Simulation summary

| Formula | Symmetry | Method | Result | expt. |
|---|---|---|---|---|
| trigonal Al4 Ga1 In1 P6 | P3m1, #156 | PET-MAD-S 1.6 (machine-learned potential) | G_Hill 44.08 GPa; Hill Young's modulus E_H 111.3 GPa; c11 141.4 GPa; c12 53.66 GPa; c13 35.95 GPa; c33 170.3 GPa | - |
| cubic Mo3 Rh1 | Pm-3n, #223 | PET-OMAD-S (machine-learned potential) | G_Hill 90.02 GPa; Hill Young's modulus E_H 242.3 GPa; c11 450.6 GPa; c12 167.3 GPa; c44 65.90 GPa; Poisson's ratio (Hill) 0.346 | - |
| cubic Ru1 Ta2 W1 | F-43m, #216 | PET-OMAD-S (machine-learned potential) | G_Hill 102.7 GPa; Hill Young's modulus E_H 270.7 GPa; c11 379.5 GPa; c12 181.3 GPa; c44 105.2 GPa; Poisson's ratio (Hill) 0.318 | - |
| orthorhombic Ge1 Mg2 O4 | Fddd, #70 | PET-OMat-S (machine-learned potential) | G_Hill 52.72 GPa; Hill Young's modulus E_H 135.7 GPa; energy relative to the Fd-3m phase 96.28 meV atom⁻¹; Poisson's ratio (Hill) 0.287; longitudinal acoustic velocity (polycrystalline average) 6.794 km s⁻¹; polycrystalline transverse sound velocity 3.716 km s⁻¹ | Ge1 Mg2 O4 (Pnma): longitudinal speed of sound = 7.4 km/s (polycrystal, 98.3% dense, 293 K, ultrasonic); Ge1 Mg2 O4 (olivine structure, Pnma): transverse speed of sound = 4.22 km/s (polycrystal, bulk density 3.97 g/cm3); Ge1 Mg2 O4 (spinel, Fd-3m): shear modulus = 110 GPa (single crystal, 298 K) |
| orthorhombic Au2 Cs2 Hg1 Te4 Zn1 | C222, #21 | PET-OMAD-S (machine-learned potential) | G_Hill 4.39 GPa; Hill Young's modulus E_H 12.06 GPa; largest normal-mode wavenumber at the simulation cell's Brillouin-zone center 198.9 cm^-1; ΔE_mix vs. Cmme CsAuHgTe2 and Cmme CsAuZnTe2 3.467 meV atom⁻¹; Poisson's ratio (Hill) 0.374; longitudinal acoustic velocity (polycrystalline average) 1.786 km s⁻¹ | - |
| rhombohedral Ge4 S1 Se1 Te2 | R-3m, #166 | GGA-PBEsol | G_Hill 46.16 GPa; Hill Young's modulus E_H 110.8 GPa; c11 120.2 GPa; c12 26.23 GPa; c13 41.00 GPa; c33 98.34 GPa | - |
| trigonal Ag2 Al1 Sc3 | P-3m1, #164 | PET-OMAD-S (machine-learned potential) | G_Hill 35.30 GPa; Hill Young's modulus E_H 92.76 GPa; c11 144.0 GPa; c12 63.27 GPa; c13 43.09 GPa; c33 160.9 GPa | - |
| tetragonal Ag1 Ba1 Sr1 | I4mm, #107 | PET-MAD-S 1.6 (machine-learned potential) | G_Hill 10.87 GPa; Hill Young's modulus E_H 27.48 GPa; c11 38.94 GPa; c12 9.01 GPa; c13 10.38 GPa; c33 37.34 GPa | - |
| trigonal Cl2 H1 K3 | P-3m1, #164 | GGA-PBEsol | G_Hill 9.32 GPa; Hill Young's modulus E_H 23.46 GPa; c11 26.73 GPa; c12 10.13 GPa; c13 11.47 GPa | - |
| VMoN2 | Pnnm | PET-MAD-S 1.6 (machine-learned potential) | G_Hill 193.8 GPa; Hill Young's modulus E_H 476.6 GPa; Poisson's ratio (Hill) 0.230; longitudinal acoustic velocity (polycrystalline average) 8.452 km s⁻¹; polycrystalline transverse sound velocity 5.006 km s⁻¹; Debye temperature (elastic) 782.5 K | - |
| trigonal Ta2 W7 | P-3m1, #164 | MACE-MPA-0 (machine-learned potential) | G_Hill 134.1 GPa; Hill Young's modulus E_H 357.1 GPa; c11 523.0 GPa; c12 258.5 GPa; c13 275.1 GPa; c33 513.5 GPa | - |
| rhombohedral Al2 As5 Ga2 In1 | R3m, #160 | PET-OMat-S (machine-learned potential) | G_Hill 34.73 GPa; Hill Young's modulus E_H 87.19 GPa; c11 110.8 GPa; c12 36.37 GPa; c13 29.41 GPa; c33 122.5 GPa | - |